Calculated properties

AlN (space group No. 225); DFT (PBEsol) (remark: without LO-TO splitting); highest-frequency Γ mode without LO–TO splitting 465 cm-1 [measured: AlN (F-43m): highest zone-centre phonon 646 cm⁻¹ (film, infrared spectroscopic ellipsometry)]
HfTiS4 (space group P-4m2); MACE-MPA-0 (machine-learned potential) (remark: without LO-TO splitting); highest-frequency Γ mode without LO–TO splitting 329 cm-1
Ba2VCrO6 (space group No. 123); CHGNet 0.3.0 (machine-learned potential) (remark: without LO-TO splitting); highest-frequency Γ mode without LO–TO splitting 558 cm-1
cubic double perovskite ScPb2SbO6; SevenNet-l3i5 (machine-learned potential) (remark: without LO-TO splitting); highest-frequency Γ mode without LO–TO splitting 764 cm-1